Computed values

Task: estimate the PBEsol result for europium hydride chloride (space group P4/nmm).
Answer: length of lattice vector a 3.913 Å, c-axis lattice parameter 6.792 Å, volumetric mass density 6.018 g/cm^3, average nearest-neighbor distance ⟨d_NN⟩ 2.574 Å, d_min(Eu–first shell) 2.389 Å and maximum distance from Eu to its first-shell neighbors 2.389 Å
When it is measured, a = 4.07 Å (powder, Guinier X-ray diffraction).

Task: estimate the r2SCAN result for MoN (space group P63/mmc) (+1.6% uniaxial strain along [1-100]).
Answer: length of lattice vector a 2.878 Å, c-axis lattice parameter 11.35 Å, volumetric mass density 9.064 g/cm^3, average nearest-neighbor distance ⟨d_NN⟩ 2.157 Å, d_min(Mo–first shell) 2.138 Å and maximum distance from Mo to its first-shell neighbors 2.219 Å
Experimentally, unstrained MoN (phase not stated) has a density of 9180 kg/m³.

Q: What does r2SCAN+D3(BJ) give for bismuth selenobromide (space group P3m1)?
A: The length of lattice vector a is 4.130 Å, the c-axis lattice parameter is 6.432 Å, the volumetric mass density is 6.428 g/cm^3 and the average nearest-neighbor distance ⟨d_NN⟩ is 2.915 Å.
Measurements on BiSeBr (Pnma) find a density of 6.94 g/cm³ (298 K, X-ray).

Task: estimate the r2SCAN result for Ga3Al2P4Sb (space group R3m) ((11-20) biaxial strain, ε = -0.75%).
Answer: length of lattice vector a 3.937 Å, c-axis lattice parameter 48.16 Å, volumetric mass density 3.898 g/cm^3, average nearest-neighbor distance ⟨d_NN⟩ 2.373 Å, d_min(Ga–first shell) 2.339 Å and maximum distance from Ga to its first-shell neighbors 2.622 Å

Q: What does HSE06+D3 give for IrNO2F6 (space group Cmmm)?
A: The length of lattice vector a is 7.041 Å, the cell length b is 6.776 Å, the c-axis lattice parameter is 5.710 Å, the volumetric mass density is 4.294 g/cm^3 and the average nearest-neighbor distance ⟨d_NN⟩ is 1.655 Å.

Q: What does HSE06 give for LiLuO2 (space group I41/amd) (+1.5% biaxial strain in the (110) plane)?
A: The length of lattice vector a is 4.372 Å, the c-axis lattice parameter is 10.32 Å, the volumetric mass density is 7.204 g/cm^3, the average nearest-neighbor distance ⟨d_NN⟩ is 2.207 Å, the d_min(Lu–first shell) is 2.207 Å and the maximum distance from Lu to its first-shell neighbors is 2.276 Å.
Experimentally, unstrained LiLuO2 (tetragonal, I41/amd) has a = 4.37, c = 9.9 Å (powder).

Task: estimate the r2SCAN result for PtPdSi2 (space group P21/m).
Answer: length of lattice vector a 5.580 Å, cell length b 3.560 Å, c-axis lattice parameter 6.024 Å, volumetric mass density 9.926 g/cm^3, average nearest-neighbor distance ⟨d_NN⟩ 2.427 Å and interaxial angle β in the conventional cell 90.19 °

Task: estimate the r2SCAN result for Lu3AlO6 (space group R3) (external pressure of 9 GPa).
Answer: length of lattice vector a 5.385 Å, c-axis lattice parameter 13.78 Å, volumetric mass density 9.324 g/cm^3 and average nearest-neighbor distance ⟨d_NN⟩ 1.983 Å